First-principles data

Task: estimate the HSE06@PBE result for CaCdBr4 (space group #10) (+1.5% uniaxial strain along [001]).
Answer: computed Eg 4.10 eV

Task: estimate the HSE06 result for WVO4 (space group #65) (spins alternating (010) planes).
Answer: computed Eg 0.00 eV

Task: estimate the PET-MAD-S 1.6 (machine-learned potential) result for tausonite (strontium titanium oxide) (-1% biaxial strain in the (111) plane).
Answer: V/N 11.8 Å³/atom
In experiments on unstrained SrTiO3 (Pm-3m), the volume is 11.91 Å³/atom (diffraction).

Task: estimate the HSE06 result for B1 yttrium mononitride (-4.5% uniaxial strain along [110]).
Answer: computed smallest direct gap 1.188 eV
As measured, unstrained YN (Fm-3m) has a smallest direct gap of 1.45 eV (powder, optical absorption edge).

Q: What does r2SCAN give for InAlP2 (space group #160)?
A: The computed smallest direct gap is 1.930 eV.
Measurements on Al0.5In0.5P (alloy, F-43m) find a smallest direct gap of 2.61 eV (film, 6e+17 carriers per cm³, p-type cladding layer in laser structure, photoreflectance).

Q: What does PET-OMAD-S (machine-learned potential) give for Ca2ZnH6 (space group #139)?
A: The bulk modulus is 51 GPa.

Task: estimate the AM05 result for SrPdO2 (space group #123) (-1% biaxial strain in the (100) plane).
Answer: near-Fermi-level density of states (DOS, window half-width ≈ 0.2 eV) 0.518 states/eV per atom and mean carrier speed at the Fermi energy 2.601 10⁵ m/s

Task: estimate the PBEsol result for strontium aluminum tantalate (space group #87).
Answer: V/N 11.8 Å³/atom

Task: estimate the WC result for PtAgCuAl (space group #47).
Answer: V/N 14.3 Å³/atom

Q: What does PET-OMAD-S (machine-learned potential) give for B5AlN3Sb3 (space group #6)?
A: The lowest optical-branch frequency at the BZ center (negative for an imaginary mode) is 75.19 cm^-1.

Task: estimate the PBEsol result for HfSnSi2O8 (space group #6) (+2% biaxial strain in the (001) plane).
Answer: lattice constant a 4.536 Å, lattice parameter b 3.025 Å, c 8.920 Å, theoretical density 6.531 g/cc, average nearest-neighbor distance ⟨dNN⟩ 1.866 Å and minimum first-shell distance around Si 1.752 Å

Task: estimate the PBE result for FePtPdNi (space group #47) (-2.4% biaxial strain in the (010) plane).
Answer: longest Pt–X distance (X = first-shell neighbor) 2.732 Å and ε⊥ (normal to the (010) plane) 2.688 %

Task: estimate the PBE result for LaGdV2O6 (space group #123) (remark: not the ground state).
Answer: V/N 11.6 Å³/atom

Task: estimate the r2SCAN+D3(BJ) result for zinc-blende ZnS (+0.5% uniaxial strain along [110]).
Answer: elastic strain energy 0.090 meV per atom and uniaxial stress (+ tensile, − compressive) 0.493 GPa

Task: estimate the PET-OMat-S (machine-learned potential) result for a sheet of gallium monosulfide (-0.8% uniaxial strain in its plane, at right angles to a shortest lattice vector).
Answer: lowest optical-branch frequency at the BZ center (negative for an imaginary mode) 67.71 cm^-1

Task: estimate the revPBE result for GeSiC2 (space group #156) (remark: doubtful).
Answer: electron band mass 0.33 m_e

Task: estimate the PBE result for NbTaAl6 (space group #12) (+2% biaxial strain in the (001) plane).
Answer: V/N 16.5 Å³/atom

Q: What does MACE-MPA-0 (machine-learned potential) give for SrSc2ZrO6 (space group #123)?
A: The V/N is 13.0 Å³/atom.

Q: What does Stillinger-Weber (force field) give for Zn3STe2 (space group #156)?
A: The lowest optical-branch frequency at the BZ center (negative for an imaginary mode) is 55.39 cm^-1.

Task: estimate the GLLB-SC result for MgScSe2I (space group #119).
Answer: electron band mass 0.62 m_e

Task: estimate the EAM (force field) result for PtAu (space group #123).
Answer: lowest optical-branch frequency at the BZ center (negative for an imaginary mode) 102.6 cm^-1

Q: What does revTPSS give for Sn4S7Se (space group R3m) (remark: doubtful: it includes the strain energy of another functional's geometry)?
A: The ΔHf is -0.48 eV/atom.

Q: What does WC give for Pb4SeTe3 (space group #156)?
A: The electron band mass is 0.27 m_e.

Q: What does PBEsol give for SnZn2Se2Te (space group #164)?
A: The theoretical density is 6.663 g/cc, the average nearest-neighbor distance ⟨dNN⟩ is 2.756 Å, the lattice constant a is 3.987 Å, the c is 9.688 Å and the mean bond length between the Zn site and its 6 nearest neighbours is 2.757 Å.